When a neutral Si-on-Ge antisite (site 11 of 11) in Ge11Si (P1) (24-atom cell) is calculated with PBE, the calculated gap between filled and empty levels is 0.018 eV.

We ran HSE06@PBE on a (001)-oriented surface of alpha-cristobalite silica (10.6-Å-thick slab) and found that its calculated smallest direct gap is 5.672 eV. Experimentally, bulk SiO2 (P42/mnm) has an optical gap of 8.75 eV (single crystal, 290 K, optical absorption threshold).

We ran PBEsol+D3(BJ) on Ge substituting for P in Al2NP (P3m1) (1 in 9) and found that its calculated gap between filled and empty levels is 0.000 eV.

We ran r²SCAN on TiNb3N4 (P-6m2, No. 187) and found that its density of states within about 0.4 eV of the Fermi level is 0.340 states/eV per atom.

We ran PBEsol on a neutral C interstitial in Re2AlB2 (Cmmm) (25-atom cell) and found that its density of states within about 0.4 eV of the Fermi level is 0.350 states/eV per atom.

When NaAg3Sb4Se7S (R3m) is calculated with PET-OMat-S (machine-learned potential), the volume is 24.4 Å³/atom.

We ran LDA+U on the (001) surface of baddeleyite-type TiO2 (P21/c) (9.9 Å film) (remark: doubtful: the cells may differ in a second way, such as a distortion that only some of them made, so their differences needn't come from the stated change) and found that its electron affinity is 4.61 eV. In experiments on TiO2 (phase not stated), the electron affinity is 4.1 eV (from conduction band minimum versus vacuum).

We ran r2SCAN+rVV10 on PtSeS (P3m1, No. 156) and found that its density of states within about 0.4 eV of the Fermi level is 0.090 states/eV per atom.

When a (10-10)-oriented surface of wurtzite indium nitride (15.3-Å-thick slab) is calculated with r²SCAN, the ionization energy is 5.22 eV.

When a neutral Si-on-Pd antisite defect in MnP-type palladium monosilicide (32-site supercell, μ_Si at the Si-rich limit) is calculated with PET-OMat-S (machine-learned potential), the formation energy is 1.55 eV.

We ran HSE06 on a sheet of ordered SnS0.5Se1.5 (Pm, No. 6) (3-layer) and found that its calculated smallest direct gap is 1.458 eV.

When a neutral single vacancy in face-centered cubic palladium (27-atom host supercell) is calculated with r²SCAN, the mean outward shift of the defect site's first shell of neighbours is -0.045 Å and the largest shift of a host atom is 0.045 Å.

When lead sulfite (P21/m, No. 11) is calculated with PBEsol, the volume is 14.5 Å³/atom. In the lab, it shows a volume of 14.77 Å³/atom (diffraction).

We ran PBEsol on B1 strontium telluride and found that its lattice constant a is 6.609 Å, its density is 4.953 g/cm³, its mean distance to the nearest neighbour is 3.304 Å and its shortest distance between two atoms is 3.304 Å. As measured, SrTe (Fm-3m) has a = 6.659 Å (rock-salt (B1)) and a density of 4.83 g/cm³ (rock-salt).

When ordered In0.75Ga0.25Se (Pm, No. 6) is calculated with PBE+D3(BJ), the mean spacing of the layers is 8.210 Å.

We ran PW91 on a neutral B interstitial in Nb8CN7 (P-3m1) (32-atom cell, from the pure elements) (remark: doubtful: it includes the strain energy of another functional's geometry) and found that its formation energy is 5.41 eV.